Simulation summary

DFT-r2SCAN run on D019 Ti3In, (30-31) surface finished: work function = 4.18 eV
G0W0 with the Wannier-Mott model (from r²SCAN) run on orthorhombic Sr2Ge [Pnma, #62] (remark: with the binding by the Wannier-Mott model) finished: calculated optical gap by G0W0 and the Bethe-Salpeter equation = 0.93 eV, energy of the lowest direct exciton by G0W0 and the Bethe-Salpeter equation = 0.93 eV
DFT-r2SCAN run on Mg3MnTe4 [I-42m, #121] finished: net moment = 0.00 μB per atom
DFT-r2SCAN run on Ca2MgSi2O7 [P-42_1m, #113] finished: bulk modulus = 97 GPa [experiment: bulk modulus = 93.5 GPa (powder, synchrotron X-ray diffraction)]
DFT-r2SCAN run on SrCo3O6 [Cmcm, #63] finished: calculated band gap = 0.00 eV
DFT-r2SCAN run on fluorite-type AuIn2 finished: net moment = 0.00 μB per atom
DFT-r2SCAN run on orthorhombic CaFeO3 finished: shear modulus = 87 GPa, Young's modulus = 221 GPa
r²SCAN+rVV10 run on BaSn3S4 [Pm, #6], (110) surface finished: surface energy = 0.47 J/m²
PBEsol+DMFT at 600 K with a fixed double counting run on Mn3Co4Al [I4/mmm, #139] finished: magnetic ions' share of the states at the poorer edge of the gap by DMFT, taken as 0 if there is no gap or a wide band sets it = 0.00 %
the RPA on a reaction (on r²SCAN's orbitals) run on Mg2FeH6 [Fm-3m] finished: mean energy to give off all its H2 by the RPA = 0.85 eV per molecule
DFT-r2SCAN run on LaNiIn4 [Cmcm], (010) surface, no spin finished: surface energy = 0.88 J/m²
DFT-HSE06 run on α-LiSiON finished: calculated band gap = 7.14 eV
DFT-r2SCAN run on ThNi2In2 [P2_1/m, #11] finished: bulk modulus = 105 GPa
r²SCAN+rVV10 run on Bi2In2Se5 [P-3m1, #164] finished: shear modulus = 19 GPa, Young's modulus = 50 GPa
r²SCAN+rVV10 run on BaSrNBr [R-3m, #166], (01-15) surface finished: surface energy = 0.52 J/m²
DFT-r2SCAN run on Hf6O [R-3, #148] finished: density = 13.28 g/cm³, energy above competing phases = -23 meV/atom, cohesive energy = 6.73 eV/atom, states at Fermi level = 0.26 per eV per atom
derived from r²SCAN and from AFQMC on cohesion (with the RPA's size correction) run on wulfenite (PbMoO4) finished: cohesive energy by AFQMC per volume = 0.3578 eV/Å³
G₀W₀@HSE06 run on Li3FeO3 [Pnma, #62] finished: least direct gap within one spin by G0W0 from HSE06 = 5.65 eV, splitting of the conduction edge between the spins by G0W0 from HSE06 = 0.00 eV, band gap by G0W0 from HSE06 = 5.65 eV, splitting of the valence edge between the spins by G0W0 from HSE06 = 0.00 eV
DFT-r2SCAN run on γ-Ti3O5 [C2/c, #15] finished: volume = 10.7 Å³ per atom [experiment: volume = 10.68 Å³/atom (300 K, diffraction)]
DFT-r2SCAN run on CdZn3S4 [P-43m, #215], (110) surface finished: surface energy = 0.51 J/m²
DFT-r2SCAN run on KI [Fm-3m] finished: calculated band gap = 4.58 eV [experiment: band gap = 6.2 eV (rocksalt)]
DFT-HSE06 run on RbCr3O8 [C2/m, #12] finished: volume = 16.2 Å³ per atom
DFT-r2SCAN run on Hf3PbC2 [P6_3/mmc, #194] finished: net moment = 0.00 μB per atom
DFT-r2SCAN run on Co5Ir3 [C2/c, #15], (20-1) surface finished: surface energy = 2.20 J/m²